Simulation summary

WScBa2O6 (space group R-3m); r2SCAN+U; net magnetic moment μ 0.00 Bohr magnetons per atom
SnZnTb (space group P63mc); r²SCAN; density 8.14 g cm⁻³; signed distance to the hull of all other phases (positive above) 87 meV per atom; electronic density of states at the Fermi level N(EF) 0.50 per eV per atom
Sn2Hf5Te2Se10 (space group Pm); r2SCAN+rVV10; density 6.90 g cm⁻³; signed distance to the hull of all other phases (positive above) 61 meV per atom; crystal binding energy relative to isolated atoms 5.03 eV atom⁻¹
MnPtBe2 (space group Fm-3m); GGA-PBE; density 10.18 g cm⁻³; signed distance to the hull of all other phases (positive above) 5 meV per atom; crystal binding energy relative to isolated atoms 4.68 eV atom⁻¹; electronic density of states at the Fermi level N(EF) 0.60 per eV per atom
TcTiO4 (space group Cmmm), transition: Néel; r2SCAN+U fit to orders; Curie–Weiss temperature ΘCW from exchange parameters fitted to magnetic orderings -489 K
U2CeO7 (space group Imm2); r2SCAN+U; ΔEf -3.35 eV atom⁻¹
K2(HF)3(HF2)F·H2O (space group C2/m); r2SCAN+rVV10; net magnetic moment μ 0.00 Bohr magnetons per atom
ZrBiRbS4 (space group Pnma); r2SCAN+rVV10; atomic volume 25.7 Å³ per atom
AuPSe (space group R-3); r²SCAN; calculated band gap 1.29 eV
lithium metaaluminate (space group P63mc); an optimally tuned hybrid; calculated band gap 10.30 eV
magnesium disulfate (space group P21); evGW0; calculated band gap 10.55 eV
Cs3Mg2HgBi3 (space group Pmmn); r2SCAN+rVV10; atomic volume 37.6 Å³ per atom
V2SeBr2 (space group P-3m1); r2SCAN+rVV10; ΔEf -1.14 eV atom⁻¹
SnCoLa (space group P4/nmm); r²SCAN; density 7.04 g cm⁻³; electronic density of states at the Fermi level N(EF) 0.35 per eV per atom
ilmenite-type magnesium metagermanate (space group R-3); derived from r2SCAN and from AFQMC on cohesion (with the RPA's size correction); volume-normalised AFQMC cohesive energy 0.533 eV/Å³
ordered Cs0.5Li0.5Pb (space group Fd-3m); r²SCAN; net magnetic moment μ 0.00 Bohr magnetons per atom
iron monoarsenide (space group P63/mmc); r²SCAN; net magnetic moment μ 0.00 Bohr magnetons per atom
ThFe8Be4 (space group I4/mmm); r²SCAN; density 7.70 g cm⁻³; signed distance to the hull of all other phases (positive above) 67 meV per atom; crystal binding energy relative to isolated atoms 4.54 eV atom⁻¹; electronic density of states at the Fermi level N(EF) 0.43 per eV per atom
Ni6Ge2P (space group I4/mmm); r²SCAN; net magnetic moment μ 0.00 Bohr magnetons per atom
Zn4RuCe2 (space group P4/nmm); GGA-PBE; density 7.95 g cm⁻³; signed distance to the hull of all other phases (positive above) -58 meV per atom; crystal binding energy relative to isolated atoms 3.20 eV atom⁻¹; electronic density of states at the Fermi level N(EF) 1.61 per eV per atom
neodymium hexaboride (space group Pm-3m); GGA-PBE; atomic volume 10.1 Å³ per atom [lab value: volume = 10.05 Å³/atom (diffraction)]
anti-Ruddlesden-Popper Ca4Sb2O; r2SCAN+rVV10; net magnetic moment μ 0.00 Bohr magnetons per atom
PdPbF6 (space group R-3); r²SCAN; shear modulus μ 26 GPa; E-modulus 68 GPa
potassium metaarsenate (space group Pbcn); DD-r2SCANH with spin-orbit coupling; DD-r²SCANH Eg(min. direct) − Eg(fundamental) 0.00 eV
Al2BaSe4 (space group Cccm); HSE; ΔEf -1.50 eV atom⁻¹
Mn3Bi2O9 (space group P2/m); r2SCAN+U; density 5.44 g cm⁻³
TiMnCd2O6 (space group R3); GGA-PBE; density 5.93 g cm⁻³; signed distance to the hull of all other phases (positive above) 24 meV per atom; crystal binding energy relative to isolated atoms 4.79 eV atom⁻¹
AlTlKF5 (space group Amm2); r²SCAN; atomic volume 17.0 Å³ per atom
Sm4Mg13Ni4Cd3 (space group Amm2); r²SCAN; density 4.82 g cm⁻³; signed distance to the hull of all other phases (positive above) 33 meV per atom; electronic density of states at the Fermi level N(EF) 0.55 per eV per atom
OsBiS (space group P21/c); HSE; calculated band gap 1.17 eV
Li2N3Br (space group P-4m2); GGA-PBE; density 2.03 g cm⁻³; signed distance to the hull of all other phases (positive above) 49 meV per atom; crystal binding energy relative to isolated atoms 3.98 eV atom⁻¹
Tc2V3F15 (space group Cc); r2SCAN+U; calculated minimum vertical gap between the valence and conduction bands 0.22 eV